Calculated properties

Formula; Space group; Case; lab value; Functional; Remark; Result
KFeSe2; C2/c; -3% biaxial strain in the (001) plane; -; GGA-PBE; not the ground state; "lattice constant a 7.117 Å; lattice constant b 11.34 Å; lattice constant c 5.671 Å; density 3.967 g/cm³; mean distance to the nearest neighbour 2.597 Å; shortest distance from K to its first shell of neighbours 3.403 Å"
MoPdGe; P-62m; -; -; GGA-PBE; -; "lattice constant a 6.391 Å; lattice constant c 3.933 Å; density 9.847 g/cm³; mean distance to the nearest neighbour 2.513 Å; shortest distance from Ge to its first shell of neighbours 2.422 Å; longest distance from Ge to its first shell of neighbours 2.652 Å"
In4Al2N5P; Cm; biaxial ε∥ = +2.4%, (001) plane; -; GGA-PBEsol; -; "lattice constant a 18.75 Å; lattice constant b 3.493 Å; lattice constant c 5.681 Å; density 5.487 g/cm³; mean distance to the nearest neighbour 2.090 Å; shortest distance from In to its first shell of neighbours 2.129 Å"
NbWRu2O8; P2/m; +0.8% biaxial strain in the (100) plane; -; GGA-PBE; -; "lattice constant a 4.771 Å; lattice constant b 2.938 Å; lattice constant c 9.715 Å; density 7.402 g/cm³; mean distance to the nearest neighbour 1.992 Å; shortest distance from Nb to its first shell of neighbours 2.002 Å"
BiSbTe3; Cm; pressurized to 3 GPa; -; PBE+D3(BJ); -; "lattice constant a 15.09 Å; lattice constant b 4.202 Å; lattice constant c 9.310 Å; density 8.041 g/cm³; mean distance to the nearest neighbour 2.937 Å; shortest distance from Sb to its first shell of neighbours 2.873 Å"
In2AlN3; R3; -; -; GGA-PBEsol; -; "lattice constant a 5.861 Å; lattice constant c 16.53 Å; density 6.051 g/cm³; mean distance to the nearest neighbour 1.993 Å"
Mg10GeBi; C2; +0.8% biaxial strain in the (001) plane; -; GGA-PBE; -; "lattice constant a 11.08 Å; lattice constant b 5.532 Å; lattice constant c 9.523 Å; density 3.146 g/cm³; mean distance to the nearest neighbour 3.082 Å; shortest distance from Bi to its first shell of neighbours 3.211 Å"
HfPdSe4; P2/m; -; -; rev-vdW-DF2; -; "lattice constant a 5.881 Å; lattice constant b 3.752 Å; lattice constant c 6.168 Å; density 7.333 g/cm³; mean distance to the nearest neighbour 2.588 Å; β of the conventional cell 91.53 °"
CoNi4Si10; R-3m; biaxial ε∥ = -1.2%, (0001) plane; -; DFT-LDA; -; "lattice constant a 3.727 Å; lattice constant c 46.59 Å; density 5.108 g/cm³; mean distance to the nearest neighbour 2.281 Å; shortest distance from Ni to its first shell of neighbours 2.282 Å; longest distance from Ni to its first shell of neighbours 2.364 Å"
hcp Ni; P63/mmc; +1.6% uniaxial strain along [1-100]; "unstrained Ni (fcc, Fm-3m): density = 8880 kg/m³; unstrained Ni (hcp, P63/mmc): a = 2.495, c = 4.048 Å (298 K)"; GGA-PBEsol; -; "lattice constant a 2.473 Å; lattice constant c 3.997 Å; density 9.305 g/cm³; mean distance to the nearest neighbour 2.434 Å; shortest distance from Ni to its first shell of neighbours 2.434 Å; longest distance from Ni to its first shell of neighbours 2.473 Å"
Si2C3; R3m; -; -; r2SCAN+rVV10; -; "lattice constant a 2.776 Å; lattice constant c 44.62 Å; density 3.085 g/cm³; mean distance to the nearest neighbour 1.733 Å; shortest distance from Si to its first shell of neighbours 1.772 Å; longest distance from Si to its first shell of neighbours 2.365 Å"
α-aluminium oxide; R-3c; pressurized to 10 GPa; "Al2O3 (sapphire, R-3c) at ambient pressure: a = 4.758 Å; Al2O3 (α, R-3c) at ambient pressure: density = 3.97 g/cm³ (theoretical density)"; GGA-PBEsol; -; "lattice constant a 4.717 Å; lattice constant c 12.84 Å; density 4.107 g/cm³; mean distance to the nearest neighbour 1.838 Å; shortest distance from O to its first shell of neighbours 1.838 Å; longest distance from O to its first shell of neighbours 1.950 Å"
iron carbide (Fe3C); Pnma; biaxial ε∥ = -0.8%, (001) plane; "Fe3C (Pnma): a = 5.084, b = 6.748, c = 4.515 Å (200 K, diffraction, on the paper's own axes); unstrained Fe3C (cohenite, Pnma): density = 7.68 g/cm³ (calculated from X-ray cell)"; GGA-PBEsol; -; "lattice constant a 4.911 Å; lattice constant b 6.614 Å; lattice constant c 4.418 Å; density 8.310 g/cm³; mean distance to the nearest neighbour 1.949 Å; shortest distance from Fe to its first shell of neighbours 1.939 Å"
Na2CuSbO4; P-6m2; -; -; GGA-PBE; -; "lattice constant a 3.618 Å; lattice constant c 10.12 Å; density 4.273 g/cm³; mean distance to the nearest neighbour 2.078 Å"
Sn2SiGe3; Cm; -; -; r²SCAN; -; "lattice constant a 15.64 Å; lattice constant b 4.170 Å; lattice constant c 9.972 Å; density 5.136 g/cm³; mean distance to the nearest neighbour 2.503 Å; β of the conventional cell 106.0 °"
LaAlSe3; I-4m2; -; -; GGA-PBEsol; -; "lattice constant a 4.121 Å; lattice constant c 17.11 Å; density 4.603 g/cm³; mean distance to the nearest neighbour 2.632 Å"
Na3ScI6; Fm-3m; at 3 GPa; -; GGA-PBE; -; "lattice constant a 11.36 Å; density 3.969 g/cm³; mean distance to the nearest neighbour 3.046 Å; shortest distance from Na to its first shell of neighbours 2.886 Å; longest distance from Na to its first shell of neighbours 4.016 Å; change in volume -13.83 %"
Nd2Co3B2C4; Cmmm; -; -; GGA-PBE; -; "lattice constant a 7.683 Å; lattice constant b 8.118 Å; lattice constant c 3.629 Å"
ordered W0.75Mo0.25Si2; C2/m; biaxial ε∥ = -1.5%, (001) plane; -; GGA-PBEsol; -; "lattice constant a 12.20 Å; lattice constant b 3.153 Å; lattice constant c 8.486 Å; density 9.259 g/cm³; mean distance to the nearest neighbour 2.571 Å; shortest distance from Mo to its first shell of neighbours 2.569 Å"
In4N3As; Pmm2; at 10 GPa; -; GGA-PBEsol; -; "lattice constant a 3.557 Å; lattice constant b 7.361 Å; lattice constant c 5.085 Å; density 7.186 g/cm³; mean distance to the nearest neighbour 2.171 Å; shortest distance from In to its first shell of neighbours 2.108 Å"
marcasite-type FeP2; Pnnm; +1.5% biaxial strain in the (001) plane; "FeP2 (oP6, Pnnm): a = 4.99 Å (on the paper's own axes); unstrained FeP2 (Pnnm): density = 5.07 g/cm³ (X-ray)"; GGA-PBEsol; -; "lattice constant a 4.996 Å; lattice constant b 5.668 Å; lattice constant c 2.667 Å; density 5.179 g/cm³; mean distance to the nearest neighbour 2.247 Å; shortest distance from Fe to its first shell of neighbours 2.247 Å"
zinc telluride (ZnTe); F-43m; -; a = 6.087 Å (zinc blende), density = 5.64 g/cm³ (zincblende); GGA-PBE; -; "lattice constant a 6.183 Å; density 5.422 g/cm³; mean distance to the nearest neighbour 2.677 Å"
TaVMoSi6; P2; -; -; GGA-PBE; -; "lattice constant a 4.672 Å; lattice constant b 6.487 Å; lattice constant c 4.681 Å; density 6.674 g/cm³; mean distance to the nearest neighbour 2.519 Å; β of the conventional cell 119.5 °"
ScZnAlO4; R3m; biaxial ε∥ = +1%, (0001) plane; -; GGA-PBEsol; -; "lattice constant a 3.250 Å; lattice constant c 25.05 Å; density 4.375 g/cm³; mean distance to the nearest neighbour 1.928 Å; shortest distance from Zn to its first shell of neighbours 1.950 Å; longest distance from Zn to its first shell of neighbours 1.987 Å"
Ti3Sn; Pm-3m; -; Ti3Sn (P63/mmc): density = 6 g/cm³; GGA-PBE; -; "lattice constant a 4.164 Å; density 6.034 g/cm³; mean distance to the nearest neighbour 2.944 Å"
ordered Ga0.5Al0.5N; P3m1; -; -; r²SCAN; -; "lattice constant a 3.147 Å; lattice constant c 20.36 Å; density 4.745 g/cm³; mean distance to the nearest neighbour 1.910 Å"
SrTiO3; Amm2; -1% biaxial strain in the (010) plane; unstrained SrTiO3 (Pm-3m): density = 5.12 g/cm³ (293 K); GGA-PBE; -; "lattice constant a 3.891 Å; lattice constant b 5.621 Å; lattice constant c 5.555 Å; density 5.015 g/cm³; mean distance to the nearest neighbour 2.061 Å; shortest distance from Sr to its first shell of neighbours 2.673 Å"
In3GaSe2S2; P3m1; at 1.5 GPa; -; PBE+D3(BJ); -; "lattice constant a 3.849 Å; lattice constant c 15.80 Å; density 5.212 g/cm³; mean distance to the nearest neighbour 2.537 Å; shortest distance from Ga to its first shell of neighbours 2.492 Å; longest distance from Ga to its first shell of neighbours 2.607 Å"
NdFeO3; Pm-3m; at 15 GPa; NdFeO3 (orthorhombic, Pnma) at ambient pressure: density = 7.01 g/cm³; GGA-PBEsol; not the ground state; "lattice constant a 3.686 Å; density 8.228 g/cm³; mean distance to the nearest neighbour 1.995 Å; shortest distance from Nd to its first shell of neighbours 2.606 Å; longest distance from Nd to its first shell of neighbours 2.606 Å; change in volume -6.364 %"
PbCdF4; P4/mmm; uniaxial strain ε = +1.5% along [110]; -; GGA-PBE; -; "lattice constant a 4.049 Å; lattice constant c 5.796 Å; density 6.914 g/cm³; mean distance to the nearest neighbour 2.450 Å; shortest distance from Cd to its first shell of neighbours 2.429 Å; longest distance from Cd to its first shell of neighbours 2.429 Å"
Zn5SSe3Te; Imm2; -; -; GGA-PBEsol; -; "lattice constant a 4.018 Å; lattice constant b 4.019 Å; lattice constant c 28.22 Å; density 5.273 g/cm³; mean distance to the nearest neighbour 2.435 Å; shortest distance from Se to its first shell of neighbours 2.445 Å"
ZrTi2GeO8; P2; uniaxial strain ε = +3% along [010]; -; GGA-PBE; -; "lattice constant a 5.347 Å; lattice constant b 5.582 Å; lattice constant c 5.624 Å; density 4.355 g/cm³; mean distance to the nearest neighbour 1.948 Å; shortest distance from Zr to its first shell of neighbours 2.061 Å"